Simulation summary

With r2SCAN+rVV10, we obtain for BiOBr (#62) an E_form of -1.20 eV atom⁻¹. Measurements on BiOBr (P4/nmm) find a formation enthalpy of -297 kJ/mol.

With GGA-PBE, we obtain for Re2AlSi2 (I4/mmm) an E_form of -0.37 eV atom⁻¹.

With r²SCAN, we obtain for LiFeSi (#59) (spin polarization neglected) an E_form of -0.02 eV atom⁻¹.

With r²SCAN, we obtain for SrPd2Ga (#166) an E_form of -0.73 eV atom⁻¹.

Calculations on ThMgSn (I4/mmm) with r²SCAN yield an E_form of -0.53 eV atom⁻¹.

Calculations on SrSi(PO4)2 (#147) with r²SCAN yield an E_form of -2.80 eV atom⁻¹.

With r²SCAN, we obtain for α-B2O3 an E_form of -2.54 eV atom⁻¹. Experimentally, it has a formation enthalpy of -1273.5 kJ/mol, or -2.6398 eV/atom (hexagonal, 298 K).

Calculations on ordered Na0.5Li0.5Cd (#123) with r²SCAN yield an E_form of -0.14 eV atom⁻¹.

With r²SCAN, we obtain for Sc3TlN (#221) an E_form of -1.21 eV atom⁻¹.

With r²SCAN, we obtain for CaAs2O6 (#162) an E_form of -1.93 eV atom⁻¹.

With r²SCAN, we obtain for ThIn3 (#139) an E_form of -0.34 eV atom⁻¹.

Calculations on Be3TiN3 (#187) with r2SCAN+rVV10 yield an E_form of -1.39 eV atom⁻¹.

Calculations on ThIrPd2 (#123) with r²SCAN yield an E_form of -0.82 eV atom⁻¹.

With vdW-DF3-opt2, we obtain for YSeS (#129) an E_form of -1.80 eV atom⁻¹.

Calculations on Hg3TaOF5 (P1) with r2SCAN+rVV10 yield an E_form of -2.27 eV atom⁻¹.

Calculations on CaIrP (#198) with r²SCAN yield an E_form of -1.13 eV atom⁻¹.

Calculations on L21 AgAuZn2 with r²SCAN yield an E_form of -0.16 eV atom⁻¹.

With r²SCAN, we obtain for α-NaFeO2-type SrHfN2 an E_form of -1.60 eV atom⁻¹.

Calculations on SrCdSbBr (#164) with HSE06+D3 yield an E_form of -1.24 eV atom⁻¹.

With r2SCAN+rVV10, we obtain for CsYCdSe3 (#63) an E_form of -1.61 eV atom⁻¹.

With r2SCAN+rVV10, we obtain for RuRhSb2 (#26) an E_form of -0.40 eV atom⁻¹.

Calculations on W3Pt (#194) with r²SCAN yield an E_form of 0.09 eV atom⁻¹.

With r²SCAN, we obtain for PdAu (I41/amd) an E_form of -0.11 eV atom⁻¹.

With r²SCAN, we obtain for YGaGeO5 (P21) an E_form of -2.61 eV atom⁻¹.

With PBE+U, we obtain for Li3FeF6 (#146) an E_form of -2.97 eV atom⁻¹.

With r2SCAN+rVV10, we obtain for K3Nb3O6(BO3)2 (#189) an E_form of -2.78 eV atom⁻¹.

Calculations on Ir2AlGe2 (#164) with GGA-PBEsol yield an E_form of -0.41 eV atom⁻¹.

With HSE, we obtain for Rb2AuGaF6 (#139) an E_form of -2.39 eV atom⁻¹.

With r²SCAN, we obtain for CaNiAs (#109) an E_form of -0.90 eV atom⁻¹.

With GGA-PBEsol, we obtain for Th4Si3Te2 (#164) an E_form of -0.94 eV atom⁻¹.

Calculations on YHg3 (P63/mmc) with r2SCAN+rVV10 yield an E_form of -0.46 eV atom⁻¹.

With r²SCAN, we obtain for Ti3Al (#194) an E_form of -0.30 eV atom⁻¹. In experiments on it, the formation enthalpy is -96 kJ/mol.